DFT results

According to PET-MAD-S 1.6 (machine-learned potential), WMo₆ (C2/m, no. 12) has a polycrystalline shear modulus in the Voigt-Reuss-Hill approximation of 102.1 GPa, an E_VRH of 258.2 GPa, a Poisson's ratio from the Hill-averaged bulk and shear moduli of 0.264, a longitudinal wave speed c_L in a polycrystal of 5.293 km/s, a transverse wave speed c_T in a polycrystalline solid of 2.998 km/s and a θ_D from the mean sound velocity of 395.1 K.
According to DFT-LDA, Ga substituting for Si in β-Y2Si2O7 (C2/m) (12.5% Ga) has a calculated maximum gap around the Fermi energy of 4.482 eV and a calculated energy gap between occupied and unoccupied states of 0.000 eV.
According to HSE06 hybrid DFT, an atomically thin sheet of ordered W₀.₅Mo₀.₅S₂ (Pmma, no. 51) (layer count 3) has an IP of 5.6 eV.
According to DFT (PBE), the (100) facet of rutile germanium oxide (6.6 Å thick film) has a calculated minimum direct band gap of 2.436 eV. Measurements on bulk GeO2 (rutile, P42/mnm) find a band gap of 4.68 eV (10 K, optical absorption).
According to r2SCAN+D3(BJ)-ATM, the neutral point defect Te_{In} in chalcopyrite lithium indium telluride (32-site supercell) (remark: doubtful: the moment doesn't fit the electron count, so bands are partly filled on this k-mesh) has a total spin magnetic moment of the cell of 0.778 Bohr magnetons and a maximum local spin moment of 0.309 Bohr magnetons.
According to DFT (PBEsol), Al₃PAsSb (P3m1, no. 156) (remark: doubtful) has a static dielectric constant κ of 12.
At the PBE+rVV10L level, the neutral point defect Zr_{Ti} in ZrTi₂N₃ (P3̄m1, no. 164) (24-site supercell) shows a N(E) within ~0.4 eV of E_F of 0.375 states/eV per atom.
At the PBE+D3(BJ) level, an atomically thin sheet of ordered W₀.₅Mo₀.₅Te₂ (Cm, no. 8) (1L) shows an electron affinity χ of 3.6 eV.